First-principles data

rev-vdW-DF2 predicts that copper diselenite (C2/c) (-0.75% (010) biaxial strain) (remark: not the ground state) has an atomic volume of 14 Å3/atom. As measured, unstrained CuSe2O5 (C2/c) has a volume of 13.97 Å³/atom (292 K, diffraction). HSE06@PBE gives GaRbO2 (Fd-3m) (+1% (001) biaxial strain) a calculated minimum direct energy gap of 4.242 eV. vdW-DF-cx gives cubic CsPbF3 (Pm-3m) a formation enthalpy of -2.7 eV per atom. DFT (PBE) predicts that InLu3N4 (I4/mmm) has an electron effective mass of 0.23 m_e. DFT (PBE) predicts that Ti7HfSi8 (Pm) (-2.4% [100] uniaxial strain, lateral dimensions fixed) has a density of states within about 0.4 eV of the Fermi energy of 0.391 states/eV per atom, an energy relative to the unstrained structure of 8.522 meV atom⁻¹ and an applied uniaxial stress (σ > 0 for tension) of -7.687 GPa. DFT (PBEsol) gives WNb3O8 (P2/m) (ε_[010] = -1%, uniaxial) a calculated bandgap energy of 0.0 eV. DFT-LDA predicts that layered perovskite strontium orthotitanate has a calculated minimum direct energy gap of 2.147 eV. DFT (PBEsol) predicts that a sheet of HfZrSe4 has an E_vac − E_VBM of 5.5 eV. DFT (PBEsol) gives delta-tungsten mononitride (P-6m2) (+0.8% (0001) biaxial strain) a unit-cell parameter a of 2.866 Å, a c-axis lattice parameter of 2.867 Å, a ρ of 16.11 g/cm³, a mean nearest-neighbour distance of 2.189 Å, a d_min(W–first shell) of 2.189 Å and a maximum distance from W to its first-shell neighbors of 2.189 Å. Experiment gives unstrained WN (hP2, P-6m2) a = 2.9 Å. Experiment gives unstrained WN (hexagonal, P-6m2) a density of 15940 kg/m³. DFT (PBE) predicts that HfSnO4 (Cmmm) (-1.5% uniaxial strain along [010]) (remark: doubtful) has a d_min(O–first shell) of 2.075 Å and a maximum distance from O to its first-shell neighbors of 2.096 Å. PET-OMat-S (machine-learned potential) gives Ba2PCl (R-3m) (+3% uniaxial strain along [1-100]) a lowest zone-centre optic mode frequency (negative when imaginary) of 65.06 cm^-1. r2SCAN meta-GGA predicts that Nd2CuO4 (Fmmm) has a maximum local spin moment of 2.861 Bohr magnetons. Measurements on Nd2CuO4 (I4/mmm) find an ordered moment of 1.3 μB (for Nd, 0.4 K, neutron diffraction). SCC-DFTB (tight binding) gives hcp elemental silver (ε_[0001] = -1%, uniaxial) (remark: without LO-TO splitting) an ω_max(Γ) of 105 cm^-1. DFT (PBE) predicts that Cd3Ga2O6 (R3m) (-3% uniaxial strain along [11-20]) has an energy relative to the unstrained structure of 1.597 meV atom⁻¹ and an applied uniaxial stress (σ > 0 for tension) of -1.364 GPa. PET-OMat-S+D3(BJ) (machine-learned potential) gives HfNiSi (F-43m) an atomic volume of 16 Å3/atom. DFT (PBE) predicts that BaAg2In (R-3m) has a formation enthalpy of -0.3 eV per atom. DFT (PBEsol) predicts that SnCs2GeBr3Cl3 (Pmmm) (remark: doubtful: the gap is so narrow that the bands may be crossed or inverted) has a calculated minimum direct energy gap of 0.044 eV. PBE+U predicts that Pt3Gd2Tb3 (P63/mcm) has a unit-cell parameter a of 8.499 Å and a c-axis lattice parameter of 6.294 Å. r2SCAN meta-GGA gives 4H-ZnS (P63mc) a directional harmonic mean hole mass ⟨1/m_h*⟩⁻¹ of 0.441 m_e. As measured, ZnS (phase not stated) has a hole mass of 0.59 m_e. DFT (PBEsol) predicts that ScGeInTe4 (I-4m2) has a density of states within about 0.2 eV of the Fermi energy of 0.390 states/eV per atom. DFT (PBE) gives rhombohedral BTO (+2% [0001] uniaxial strain, lateral dimensions fixed) an energy relative to the unstrained structure of 2.798 meV atom⁻¹ and an applied uniaxial stress (σ > 0 for tension) of 3.513 GPa. SevenNet-0 (machine-learned potential) gives Nb5TaN6 (Imm2) (ε_[001] = -3%, uniaxial) an atomic volume of 11 Å3/atom. DFT (PBEsol) predicts that WZrHf2C4 (C2/m) (-1% (100) biaxial strain) has an atomic volume of 12 Å3/atom. DFT (PBE) gives Cs2Sn4Cl5Br5 (Cm) a lowest zone-centre optic mode frequency (negative when imaginary) of 26.83 cm^-1.